Calculations on the 155Gd Mössbauer parameters of Cs2NaGdAt6 (Fm-3m, cubic) with r²SCAN+rVV10 yield a Gd IS (vs. SmPd3 source) of 0.53 mm/s and an e²qQ for Gd of 0.00 mm/s.

Calculations on Zr4AlC2P (P-6m2) with r²SCAN yield a DOS(EF) of 0.40 per eV per atom.

Calculations on K2AgGa3F12 (R-3m, rhombohedral) with r²SCAN yield a me* (DOS) of 0.57 m₀, a conduction band effective density of states Nc at 300 K of 1.1e+19 cm⁻³, an energy separation between the two lowest conduction bands of 2.94 eV, a DOS effective mass m*_DOS (holes) of 37 m₀, a NV (300 K) of 5.6e+21 cm⁻³ and a VB1–VB2 splitting of 0.00 eV.

Calculations on RuRh5 (P4/mmm, tetragonal) with r²SCAN yield an energy width ΔE of the hyperbolic window of 0.00 eV and an interband ε2 averaged over 800–2500 nm of 79.

With HSE, we obtain for Rb4Pu3ZrSe8 (R-3m) a computed Eg of 0.1 eV.

Calculations on Ba2Au5Sb3 (Ibam, orthorhombic) with r²SCAN+rVV10 yield an average Bader volume of Ba of 26.4 Å3, an average Bader volume of Au of 25.4 Å3 and an average Bader volume of Sb of 25.3 Å3.

Calculations on Ni2Mn3Sb(PO4)6 (P1) with r²SCAN+U yield a stiffness matrix element C24 of 27.0 GPa, a stiffness matrix element C25 of -10.5 GPa, a stiffness matrix element C26 of -21.7 GPa, a stiffness matrix element C34 of 6.1 GPa, a stiffness matrix element C35 of 25.3 GPa and a stiffness matrix element C36 of -4.6 GPa.

With r²SCAN+U+rVV10 shifted to the HSE06 gap, we obtain for Ti2I3Br3 (Pm, monoclinic) a principal refractive index at 589 nm (17° from a) of 2.24, a n (λ = 589 nm, E at 46° to c) of 2.40 and a RI at 589 nm (along b) of 2.55.

With r²SCAN+rVV10 shifted to the HSE06 gap, we obtain for Ba3P2 (I-42d, tetragonal) a n(E ⊥ c) at 589 nm of 3.50 and a nc(589 nm) of 3.52.

With r²SCAN+rVV10, we obtain for Ba2LaMnTe5 (Cmc2_1, orthorhombic) a stiffness matrix element C11 of 60.6 GPa, a stiffness matrix element C12 of 22.5 GPa, a stiffness matrix element C13 of 27.1 GPa, a stiffness matrix element C22 of 49.5 GPa, a stiffness matrix element C23 of 20.0 GPa and a stiffness matrix element C33 of 46.2 GPa.

Calculations on Hf2I3Br3 (P-62m, hexagonal) with HSE yield a computed direct gap Eg^dir of 0.80 eV, a computed band gap in the presence of spin-orbit coupling of 0.60 eV and a computed minimum direct band gap with spin-orbit coupling of 0.77 eV.

Calculations on Rb2Sc2NpSe6 (C2/m, monoclinic) with r²SCAN+rVV10 yield an electron m* (∥ a) of 2.6 m₀ and an effective mass of electrons along the crystallographic b axis of 3.9 m₀.

With r²SCAN, we obtain for orthorhombic perovskite LaGaO3 a hydrostatic bulk modulus of 178 GPa. In the lab, it shows a bulk modulus of 165 GPa (second-order Birch-Murnaghan fit to published V-P data).

Calculations on BaSnTe2 (P4/mmm, tetragonal) with r²SCAN+rVV10 yield a computed direct gap Eg^dir of 0.78 eV and a computed band gap in the presence of spin-orbit coupling of 0.55 eV.

Calculations on NaTlBeF4 (P21/m) with r²SCAN+rVV10 shifted to the HSE06 gap yield a principal refractive index at 589 nm (38° from a) of 1.62, a n (λ = 589 nm, E at 49° to c) of 1.64 and a RI at 589 nm (along b) of 1.66.

Calculations on Ni2RhIr2 (P-3m1) with r²SCAN yield a Ni 3d orbital occupancy per atom of 8.7, a centroid of the occupied Ni 3d PDOS (EF = 0) of -2.17 eV, a Rh 4d orbital occupancy per atom of 8.2, a centroid of the occupied Rh 4d PDOS (EF = 0) of -3.29 eV, an Ir 5d orbital occupancy per atom of 7.9 and a centroid of the occupied Ir 5d PDOS (EF = 0) of -3.79 eV.